Calculated properties

Crystal  Symmetry  Theory  Formation energy per atom [eV/atom]  experiment
Hg12 Mg1  Im-3, no. 204  DFT-r2SCAN  -0.02  -
Al1 Ba4 Si3  Amm2, no. 38  DFT-r2SCAN  -0.47  -
BaSrMo2O6  P4/mmm  DFT-r2SCAN  -2.64  -
Ca9 O2 Sn3  P-3m1, no. 164  DFT-r2SCAN  -1.44  -
Ge1 Hg2 Se4  I-4, no. 82  r²SCANh  -0.32  -
Sn1 Te5  P2/m, no. 10  r²SCAN+U+rVV10  -0.06  -
BaMgGe  P4/nmm  r²SCAN+rVV10  -0.66  -
double perovskite Ba2LuIrO6  -  DFT-r2SCAN  -2.63  -
Ti3GeO8  Cmmm  DFT-r2SCAN  -2.93  -
Al1 Ni1 Ta4  P4/mcc, no. 124  DFT-r2SCAN  -0.23  -
Ge1 O6 Te2  P2_1/c, no. 14  r²SCANh  -1.31  -
RbNbO(P2O7)  P21/c  DFT-r2SCAN  -2.59  -
Mo2Co3Si Laves phase  -  r²SCAN+rVV10  -0.20  -
Co1 Fe5 Ga2  P-4m2, no. 115  DFT-r2SCAN  -0.10  -
beta-BiAsO4  -  DFT-HSE06  -1.29  BiAsO4 (phase not stated): formation enthalpy -795.21 kJ/mol (298.15 K)
Hg2 Mg1 O3  Cmc2_1, no. 36  r²SCANh  -1.09  -
Na5 O5 Ta1  C2/c, no. 15  DFT-r2SCAN  -2.20  -
Cu1 O4 Ra2 Sc1  P4/mmm, no. 123  DFT-r2SCAN  -2.71  -
enargite (Cu3AsS4)  -  r²SCAN+rVV10  -0.28  formation enthalpy -172.2 kJ/mol (powder, 298 K, EMF)
Al1 Te1 Y2  Cmcm, no. 63  r²SCAN+rVV10  -1.07  -
defect chalcopyrite CdAl2Te4  I-4  HSE06+D3  -0.51  -
Mg1 Sb2 Te4  R-3m, no. 166  rev-vdW-DF2  -0.32  -
CuSn2As3  Cc  r²SCAN+rVV10  -0.09  -
Ti4ZnGa5  P4/m  DFT-r2SCAN  -0.47  -
CaMnO3  Pnma  r²SCAN+U  -2.54  formation enthalpy -1238 kJ/mol (powder)
La1 Ru1 Si1  P4/nmm, no. 129  r²SCAN+rVV10  -0.84  -
CaCuIn5  P4/mmm  DFT-r2SCAN  -0.26  -
L12 MnPt3  Pm-3m  DFT-r2SCAN  -0.52  -
Sb1 Te1 Th1  P4/nmm, no. 129  r²SCAN+rVV10  -1.23  -
NbCuAl  Amm2  DFT-r2SCAN  -0.33  -
Hf1 N4 Sc5  C2/m, no. 12  DFT-r2SCAN  -1.72  -
Bi1 S1 Se4  P2/m, no. 10  rev-vdW-DF2  0.01  -